Q: What does HSE06@PBE give for NaPSe2 (C2/m, no. 12)?
A: The calculated width of the largest electronic gap close to EF is 1.142 eV and the calculated HOMO-LUMO gap is 1.142 eV.

Task: estimate the PET-OMat-S+D3(BJ) (machine-learned potential) result for Sb substituting for Sn (site 1 of 3) in TiSn3S3Se5 (P3m1) (1 in 9).
Answer: ΔE_sub 0.87 eV

Q: What does DFT (PBEsol) give for ThWB4 (010) (Cmmm, no. 65) (slab thickness = 14.4 Å)?
A: The near-Fermi-level density of states (DOS, window half-width ≈ 0.2 eV) is 0.364 states/eV per atom.

Task: estimate the DFT (PBEsol) result for nitrogen at the carbon position in ScCrC2 (P63/mmc, no. 194) (substitution level 1/16).
Answer: ΔE_sub -0.50 eV

Task: estimate the DFT (PBE) result for CoAl2 (001) (I4/mmm, no. 139) (slab thickness = 12.4 Å).
Answer: near-Fermi-level density of states (DOS, window half-width ≈ 0.2 eV) 0.782 states/eV per atom

Task: estimate the r2SCAN meta-GGA result for silver chromium disulfide (11-20) (R3m, no. 160) (slab thickness = 3.5 Å).
Answer: highest spin moment of any atom 3.108 μB

Q: What does MACE-MPA-0 (machine-learned potential) give for a neutral vacant tin site in LiLaSnP2 (Pmmm, no. 47) (30-atom cell, μi = μi(pure element))?
A: The formation energy is -0.39 eV.

Q: What does r2SCAN meta-GGA give for MoAl5 (10-10) (P6322, no. 182) (slab thickness = 4.3 Å)?
A: The work function φ is 4.48 eV.

Task: estimate the PET-MAD-S 1.6 (machine-learned potential) result for Ru2CSi (P21, no. 4).
Answer: formation energy from the elements 0.08 eV atom⁻¹

Task: estimate the PBEsol+D3 result for beryllium sulfate (I-4, no. 82).
Answer: calculated width of the largest electronic gap close to EF 7.023 eV and calculated HOMO-LUMO gap 7.023 eV

Task: estimate the DFT (PBE) result for a neutral In vacancy (site 3 of 4) in In4GaAlN6 (P3m1) (36-atom cell, from the pure elements) (remark: doubtful: it includes the strain energy of another functional's geometry).
Answer: formation energy 5.39 eV

Task: estimate the r2SCAN+rVV10 result for a 2D form of MnCrAl2O4Cl4 (Fmm2, no. 42) (2 layers thick) (remark: doubtful).
Answer: ionisation energy 6.60 eV

Task: estimate the DFT-LDA result for tungsten at the indium position (site 1 of 3) in ordered In1.5Al0.5O3 (R3, no. 146) (substitution level 1/12).
Answer: unit-cell edge length a 5.307 Å, lattice constant c 13.82 Å, avg. dopant–NN distance (6 neighbors) 2.062 Å and lattice volume change on a per-atom basis -0.273 %

Task: estimate the DFT-LDA result for a neutral F interstitial in 2H-WSe2 (P63/mmc) (under +2.4% of biaxial strain in the (0001) plane, 24-atom cell).
Answer: calculated width of the largest electronic gap close to EF 0.650 eV and calculated HOMO-LUMO gap 0.000 eV
Measurements on undoped WSe2 (2H, P63/mmc) find a band gap of 1.2 eV.

Task: estimate the DFT (PBE) result for Li2Sn5 (100) (P4/mbm, no. 127) (slab thickness = 15.3 Å).
Answer: work function φ 3.57 eV

Task: estimate the DFT (PBEsol) result for tungsten at the niobium position in TiNbGe2Si2 (C2, no. 5) (x_W = 25%).
Answer: unit-cell edge length a 4.848 Å, cell length b 8.410 Å, lattice constant c 4.961 Å, avg. dopant–NN distance (10 neighbors) 2.709 Å and lattice volume change on a per-atom basis -0.876 %

Q: What does PBE+D3(BJ) give for a 2D form of InTaS2Se2 (Pm, no. 6) (2 layers thick)?
A: The cleavage energy Ecl is 0.40 J/m2.

Q: What does PBE+D3(BJ) give for a 2D form of ordered PtSe1.5Te0.5 (P3m1, no. 156) (2 layers thick)?
A: The cleavage energy Ecl is 0.81 J/m2.

Task: estimate the r2SCAN meta-GGA result for neutral tin on the germanium site (site 2 of 5) in SnGe5 (P3m1, no. 156) (24-atom host supercell, Ge-rich regime).
Answer: formation energy -0.11 eV

Task: estimate the DFT (PBEsol) result for Ta2Nb2As4Sb3P (Cm, no. 8).
Answer: P–neighbour distance averaged over the 6 closest atoms 2.701 Å and Sb–neighbour distance averaged over the 6 closest atoms 2.848 Å

Q: What does DFT (PBEsol) give for neutral ruthenium on the lutetium site in LuRu2Si2 (I4/mmm, no. 139) (25 atoms/cell)?
A: The near-Fermi-level density of states (DOS, window half-width ≈ 0.4 eV) is 0.522 states/eV per atom.

Task: estimate the DFT-LDA result for a neutral vacant molybdenum site in TaMoSSe3 (P3m1, no. 156) (24 atoms/cell).
Answer: near-Fermi-level density of states (DOS, window half-width ≈ 0.4 eV) 0.687 states/eV per atom

Task: estimate the RPBE result for a sheet of alpha-GeSe (Pnma) (3 layers).
Answer: ionisation energy 4.62 eV
Experiment gives GeSe (orthorhombic (GeS-type, Pnma)) an ionisation energy of 5.47 eV (photoemission).

Q: What does SevenNet-l3i5 (machine-learned potential) give for a neutral H interstitial in rock-salt ZrN (Fm-3m) (32-atom cell, Zr-rich)?
A: The formation energy is 1.24 eV.

Task: estimate the r2SCAN meta-GGA result for ZrTi2N3 (10-10) (P-3m1, no. 164) (slab thickness = 5.3 Å) (remark: doubtful: the average over energy may be far from the value at the Fermi level itself, and can even change the other way).
Answer: near-Fermi-level density of states (DOS, window half-width ≈ 0.2 eV) 0.395 states/eV per atom

Q: What does HSE03 give for a (001)-cut slab of scandium nitride (about 14 Å thick, with indium in place of the outermost scandium) (remark: doubtful: the step to a band edge, which was taken from another method's bands, may not hold here)?
A: The calculated energy band gap is 0.96 eV.

Q: What does DFT (PBEsol) give for ordered In0.5Al0.5Sb (11-20) (R3m, no. 160) (slab thickness = 4.5 Å)?
A: The ionisation energy is 4.99 eV.

Q: What does SevenNet-l3i5 (machine-learned potential) give for Mg3CdZn4O8 (R-3m, no. 166)?
A: The G_Hill is 55.07 GPa, the Hill-averaged Young's modulus is 148.2 GPa, the elastic stiffness coefficient c11 is 250.6 GPa, the elastic stiffness coefficient c12 is 125.5 GPa, the elastic stiffness coefficient c13 is 106.5 GPa and the elastic stiffness coefficient c33 is 257.6 GPa.

Q: What does DFT (PBE) give for NbTa2O6 (P-3m1, no. 164)?
A: The atomic volume is 10.4 A^3/atom.

Task: estimate the PW91 result for ordered CdS0.5Se0.5 (11-20) (R-3m, no. 166) (slab thickness = 4.0 Å).
Answer: surface formation energy 0.40 J/m2

Task: estimate the AM05 result for TiPdSi2 (010) (Pmc21, no. 26) (slab thickness = 9.5 Å) (remark: doubtful: it includes the strain energy of another functional's geometry).
Answer: surface formation energy 1.61 J/m2

Q: What does DFT-LDA give for ordered GeS0.5Te0.5 (P21/m, no. 11)?
A: The atomic volume is 22.7 A^3/atom.